DFT results

When PbO2 (P42/mnm) at ambient pressure is measured, the volume is 13.87 Å³/atom (diffraction). Within DFT (r2SCAN), orthorhombic PbO2 (lead dioxide) (Pnnm) (at 4.5 GPa) is found to have a volume of 13.7 Å³ per atom.

Within DFT (PBEsol), hexagonal SrAuAs (P63/mmc) is found to have a volume of 24.1 Å³ per atom.

Within r²SCAN+rVV10, hexagonal Mo3As2P (P-62c) is found to have a volume of 15.5 Å³ per atom.

In the lab, K2HgSnSe4 (I-42m) at ambient pressure shows a volume of 28.27 Å³/atom (diffraction). Within DFT (PBEsol), tetragonal K2HgSnSe4 (I-42m) (at 4 GPa) is found to have a volume of 24.5 Å³ per atom.

trigonal Hf2SnSSe5 (P3m1) (+1.6% uniaxial strain along [11-20]) was studied in rev-vdW-DF2, where its volume equals 25.6 Å³ per atom.

In the lab, TiC (Fm-3m) shows a volume of 10.13 Å³/atom (diffraction). Within MACE-MPA-0 (machine-learned potential), hexagonal TiC (titanium carbide) (P-6m2) is found to have a volume of 10.7 Å³ per atom.

Experiment gives LiAg2Ge (Fm-3m) a volume of 15.82 Å³/atom (diffraction). Within DFT (PBEsol), LiAg2Ge (Fm-3m) is found to have a volume of 15.6 Å³ per atom.

rhombohedral KHI2 (R-3m) was studied in DFT (PBEsol), where its volume equals 45.0 Å³ per atom.